Calculated properties

Measurements on PbO (P4/nmm) find a volume of 19.64 Å³/atom (2 K, diffraction).
Q: What does r²SCAN+rVV10 give for PbO (Cmce)?
A: The mean atomic volume is 22.0 Å³/atom.

Task: estimate the DFT (r2SCAN) result for Pt2CoSi (Fmmm).
Answer: enthalpy of formation -0.44 eV atom⁻¹

Q: What does DFT (r2SCAN) give for Fe₅CoGa₂ (#123)?
A: The mean atomic volume is 12.1 Å³/atom.

Task: estimate the hybrid DFT (HSE06) result for Os₂SbAsTe₂ (#4).
Answer: theoretical band-gap energy 1.76 eV

Task: estimate the a learned potential, which relaxed it where DFT didn't result for Li3SbS4 (Fdd2).
Answer: V (MLIP-relaxed) 20.69 Å³/atom, E_form (relaxed and evaluated with an ML potential) -0.956 eV atom⁻¹ and E_hull (ML potential only, no DFT relaxation) 67 meV/atom

Q: What does DFT (r2SCAN) give for BaRh₄Sb₁₂ (#204)?
A: The net magnetization is 0.00 μ_B/atom.

Q: What does r²SCAN+rVV10 give for RbLaTa2O7 (P4/mmm)?
A: The enthalpy of formation is -3.25 eV atom⁻¹.

Task: estimate the r²SCAN+rVV10 result for Rb₂CrI₂Cl₂ (#64).
Answer: mean atomic volume 33.1 Å³/atom

Q: What does r²SCANh give for calcite LuBO3 (R-3c)?
A: The theoretical band-gap energy is 6.73 eV.

Task: estimate the DFT (r2SCAN) result for Ce₂Rh₃Si₅ (#72).
Answer: net magnetization 0.00 μ_B/atom

Q: What does DFT (r2SCAN) give for Li₂SiAs₂ (#33)?
A: The mean atomic volume is 18.5 Å³/atom.

Q: What does DFT (r2SCAN) give for Ca₃Mg₃Sb₄ (#186)?
A: The enthalpy of formation is -0.95 eV atom⁻¹.

Task: estimate the r²SCAN+U+rVV10 result for Cs3W2Cl9 (P-3m1).
Answer: maximum local magnetic moment 1.83 μB, magnetization 0.00 T and lowest energy among non-FM spin configurations, referenced to FM -45 meV per magnetic atom

Task: estimate the DFT-PBE result for DyPt₂Sb (#194).
Answer: theoretical density 13.54 g/cc, signed distance to the hull of all other phases (positive above) 83 meV/atom and total density of states (TDOS) at EF 0.72 per eV per atom

Task: estimate the DFT (r2SCAN) result for CrMoF₆ (#225).
Answer: maximum local magnetic moment 2.34 μB, magnetization 0.00 T and lowest energy among non-FM spin configurations, referenced to FM -123 meV per magnetic atom

Task: estimate the r²SCAN+U result for dicesium chromium tetrachloride (#64).
Answer: mean atomic volume 32.4 Å³/atom